Computed values

Task: estimate the r2SCAN meta-GGA result for TiPd₂CoSi₄ (titanium palladium cobalt silicide) (Pm).
Answer: mean bond length between the Ti site and its 14 nearest neighbours 2.865 angstrom

Q: What does r2SCAN meta-GGA give for Fe₆In₂N (iron indium nitride) (P4/mmm) (remark: doubtful)?
A: The formation enthalpy is 0.06 eV per atom.

Q: What does DFT (PBEsol) give for NaYCo₄O₈ (sodium yttrium cobalt oxide) (F4̄3m) (-3% biaxial strain in the (001) plane)?
A: The energy difference ΔE with respect to the unstrained lattice is 5.145 meV per atom and the average of the two in-plane principal stresses (tension taken as positive) is -2.596 GPa.

Task: estimate the HSEsol result for Mo₃WO₁₂ (molybdenum tungsten oxide) (Cm) (+3% biaxial strain in the (001) plane, other dimensions held).
Answer: calculated minimum direct band gap 3.333 eV

Task: estimate the HSE06 hybrid DFT result for CaCuTe₂ (calcium copper telluride) (P4/mmm) (on the lattice of CaAgTe2).
Answer: near-Fermi-level density of states (DOS, window half-width ≈ 0.2 eV) 0.464 states/eV per atom and average electron speed at the Fermi level 6.118 10⁵ m/s

Q: What does MACE-MPA-0 (machine-learned potential) give for intermetallic Y₂CoIr₂Au (C2/m)?
A: The average volume per atom is 18.1 Å3/atom.

Q: What does HSE06 hybrid DFT give for Cu2 Se2 Sn1 Te1 (Imm2) (on the lattice of Cu2SnS2Te)?
A: The calculated energy gap is 0.76 eV.

Q: What does HSE06 hybrid DFT give for CuPN2 (I-42d) (+1.2% biaxial strain in the (001) plane)?
A: The out-of-plane strain ε_⊥ for the (001) orientation is -1.233 %.

Q: What does PET-MAD-S 1.6 (machine-learned potential) give for Mg₂CdZn₂Se₅ (magnesium cadmium zinc selenide) (I4̄m2) (+1.2% uniaxial strain along [100])?
A: The energy difference ΔE with respect to the unstrained lattice is 0.644 meV per atom and the uniaxial stress (+ tensile, − compressive) is 0.706 GPa.

Q: What does SOGGA11 give for intermetallic TiTa₂W₈ (C2/m) (remark: doubtful: it includes the strain energy of another functional's geometry)?
A: The formation enthalpy is -0.06 eV per atom.

Task: estimate the MACE-MPA-0 (machine-learned potential) result for intermetallic LaAu₂Li₂ (I4/mmm).
Answer: bulk modulus B_0 46 GPa

Task: estimate the RPA@r2SCAN result for intermetallic AgRu (Pm3̄m) (remark: doubtful: it includes the strain energy of another functional's geometry).
Answer: formation enthalpy 0.86 eV per atom

Task: estimate the PBEsol+D3(BJ) result for Li2C2N2SeS (Pm).
Answer: calculated minimum direct band gap 4.083 eV

Q: What does vdW-DF2 give for C₂H₃P (Cmc2₁) (on the lattice of C2H3As)?
A: The conduction-band effective mass is 1.63 m_0.

Q: What does r2SCAN meta-GGA give for intermetallic Sc₅FeAg₄ (P4/mmm)?
A: The C33 is 124.8 GPa, the C44 is 46.60 GPa, the Poisson's ratio (Voigt–Reuss–Hill average) is 0.322, the longitudinal wave velocity of the polycrystalline aggregate is 4.818 km s⁻¹, the polycrystalline shear wave velocity is 2.468 km s⁻¹ and the Θ_D (elastic) is 309.4 K.

Task: estimate the DFT-LDA result for Br1 Mn1 S2 Sb1 (C2/m) (-1% biaxial strain in the (001) plane).
Answer: magnetic moment 1.00 μ_B/atom

Task: estimate the r2SCAN meta-GGA result for intermetallic Fe₆CoPt₂Ni (P4mm) (at 5 GPa).
Answer: relative change in volume ΔV/V_0 -2.312 %

Task: estimate the r2SCAN meta-GGA result for intermetallic Sc₂Pd₄ZnIn (R3̄m).
Answer: average volume per atom 16.7 Å3/atom

Q: What does MACE-MPA-0+D3(BJ) (machine-learned potential) give for Cd4AsSe2I (Ama2)?
A: The shear modulus (VRH average) is 8.36 GPa, the aggregate Young's modulus Y (VRH) is 23.43 GPa, the frequency of the highest optical mode at Γ in the computed cell is 241.2 cm-1, the relative energy E_rel (reference: I4̄2m ordering) is -5.286 meV per atom, the Poisson's ratio (Voigt–Reuss–Hill average) is 0.400 and the longitudinal wave velocity of the polycrystalline aggregate is 3.051 km s⁻¹.

Task: estimate the r2SCAN meta-GGA result for C4 Ge1 Si4 Sn1 (Cm) (-1.2% biaxial strain in the (010) plane).
Answer: average volume per atom 12.9 Å3/atom

Q: What does CHGNet 0.3.0 (machine-learned potential) give for Ba2 F2 Fe2 O1 Se2 (I4/mmm)?
A: The shear modulus (VRH average) is 17.11 GPa, the aggregate Young's modulus Y (VRH) is 46.13 GPa, the C11 is 79.87 GPa, the C12 is 50.71 GPa, the C13 is 38.28 GPa and the C33 is 56.07 GPa.

Task: estimate the N12-SX result for Cs1 Fe1 H6 Mg1 Rb1 (P3m1).
Answer: calculated minimum direct band gap 3.661 eV

Task: estimate the r2SCAN meta-GGA result for intermetallic Ni₂In (P3̄m1).
Answer: near-Fermi-level density of states (DOS, window half-width ≈ 0.2 eV) 0.645 states/eV per atom and E − E(P63/mmc) -28.16 meV per atom

Q: What does r2SCAN meta-GGA give for C3 Ge4 Si5 (Cm) (at 4 GPa)?
A: The near-Fermi-level density of states (DOS, window half-width ≈ 0.4 eV) is 0.272 states/eV per atom.

Q: What does r2SCAN+SOC give for intermetallic ZnAl₅ (Cmmm) (on the lattice of ZnGa5)?
A: The near-Fermi-level density of states (DOS, window half-width ≈ 0.2 eV) is 0.376 states/eV per atom.

Task: estimate the r2SCAN meta-GGA result for intermetallic MoAu₅ (P2/m) (+0.8% biaxial strain in the (001) plane).
Answer: near-Fermi-level density of states (DOS, window half-width ≈ 0.4 eV) 0.482 states/eV per atom and largest on-site spin moment 2.262 μ_B

Task: estimate the HSE06 hybrid DFT result for intermetallic YGa (Cmcm) (+2% uniaxial strain along [100]).
Answer: calculated energy gap 0.00 eV

Q: What does rVV10 give for C₉H₅N (P1̄) (-0.75% biaxial strain in the (001) plane)?
A: The average volume per atom is 10.7 Å3/atom.
In experiments on unstrained C9H5N (P-1), the volume is 11.57 Å³/atom (173 K, diffraction).

Task: estimate the r2SCAN meta-GGA result for C2 N2 Ta1 W3 (Cm) (-0.8% uniaxial strain along [001]).
Answer: calculated energy gap 0.00 eV

Q: What does DFT (PBEsol) give for OsRuRh8 (P2/m) (-1% biaxial strain in the (100) plane)?
A: The energy difference ΔE with respect to the unstrained lattice is 5.773 meV per atom and the average of the two in-plane principal stresses (tension taken as positive) is -7.129 GPa.

Q: What does MEAM (force field) give for intermetallic MnCoNi₁₄ (Amm2) (-2.4% uniaxial strain along [010])?
A: The average volume per atom is 10.9 Å3/atom.

Task: estimate the r2SCAN meta-GGA result for FeSi₅ (iron silicide) (I4/mcm).
Answer: average volume per atom 12.9 Å3/atom